## CH₃Cl₃Sn [Pnma], 2 GPa
DSH results
calculated lowest direct bandgap: 6.622 eV

## Zr₄C₂SbS [P6̄m2]
GGA-PBEsol results
density of electronic states g(E) within roughly 0.2 eV on either side of the Fermi level: 0.329 states/eV per atom
VRH shear modulus G: 88.34 GPa
Hill-averaged Young's modulus: 224.2 GPa
elastic tensor component C11: 247.2 GPa
elastic tensor component C12: 116.7 GPa
elastic tensor component C13: 112.5 GPa

## Hf₂Ti₃CN₄ [I4mm], -3% equibiaxial strain in (110)
optB86b-vdW results
volume per atom: 10 Å^3/atom

## NaLiZnS₂ [P3m1]
HSE results
me*: 0.23 m_0

## V3Mn3Sb2 [R32]
r²SCAN results
remark: doubtful: a missing or small moment may come from starting with too little spin, or none
E_form: 0.1 eV atom⁻¹

## Cu₄BeZnGe₂Se₆Te₂ [Pm], -1.6% equibiaxial strain in (001)
r²SCAN results
volume per atom: 22 Å^3/atom

## Ba₂TiSnO₆ [P4/mmm]
r²SCAN results
calculated lowest direct bandgap: 2.462 eV

## HfZrCr4 [P-3m1]
HISS results
calculated bandgap: 0.0 eV

## SrPb3 [Pm-3m]
mBEEF results
volume per atom: 31 Å^3/atom
experiment: SrPb3 (P4/mmm): volume = 30.84 Å³/atom (diffraction)

## Nb6MoRu [I4/mmm]
PET-OMAD-S (machine-learned potential) results
volume per atom: 17 Å^3/atom

## V6CoPd [Pm-3]
r²SCAN results
a-axis length: 4.707 Å
density: 7.501 g/cm^3
average distance from each atom to its closest neighbor: 2.379 Å

## Sr₄PdCu₃ [Pmm2]
BEEF-vdW results
E_form: -0.3 eV atom⁻¹